HgMg3S2Se2 (space group P3m1), (11-20) surface, 8.3 Å film
functional: HSE06@PBE
ionization energy: 6.6 eV

ordered PbS0.5Se0.5 (space group P4/mmm), (110)-oriented surface, 12.0-Å-thick slab
functional: HSEsol
calculated smallest direct gap: 1.383 eV
lab value: bulk PbS0.5Se0.5 (alloy, Fm-3m): band gap = 0.33 eV (300 K)

zirconium titanium oxide (ZrTi2O) (space group Cmmm), (100)-oriented surface, 9.3-Å-thick slab
functional: PBE
electronic density of states near the Fermi level (within about 0.2 eV): 0.972 states/eV per atom

titanium platinum silicide (TiPtSi) (space group Pnma), (010)-oriented surface, 9.4-Å-thick slab
functional: r2SCAN+SOC
electron work function: 4.7 eV